Calculated properties

* InB6As7 (Fmm2): PBE+D3(BJ) ΔEf 0.52 eV/atom
* Ru3PtPdNi (Pmm2): GGA-PBE ΔEf 0.17 eV/atom
* HfMoNbSe6 (P3m1): rev-vdW-DF2 ΔEf -0.83 eV/atom
* VAlB4 (Pmmm): MACE-MPA-0 (machine-learned potential) ΔEf -0.37 eV/atom
* A15 triniobium aluminide (Pm-3n): GGA-PBE (remark: doubtful: it includes the strain energy of another functional's geometry) ΔEf -0.17 eV/atom; vs experiment: formation enthalpy -0.2 eV/atom (powder, 298 K, Knudsen effusion vapour pressure)
* NiAuIn2 (P2/m): PET-OMat-S (machine-learned potential) ΔEf -0.16 eV/atom
* ReTe2 (P-3m1): revPBE (remark: doubtful: it includes the strain energy of another functional's geometry) ΔEf 0.31 eV/atom
* CsRbCl8 (Pc): GGA-PBE ΔEf -0.90 eV/atom
* WReSe2Te2 (P3m1): r²SCAN+rVV10 (remark: doubtful: it includes the strain energy of another functional's geometry) ΔEf -0.11 eV/atom
* FeCS3 (R-3c): GGA-PBE (remark: doubtful: it includes the strain energy of another functional's geometry) ΔEf 0.10 eV/atom
* SnGe4S5 (I4/mmm): r2SCAN meta-GGA (remark: doubtful: it includes the strain energy of another functional's geometry) ΔEf -0.19 eV/atom
* SnSi3C2Ge2 (P3m1): TPSS (remark: doubtful: it includes the strain energy of another functional's geometry) ΔEf 0.19 eV/atom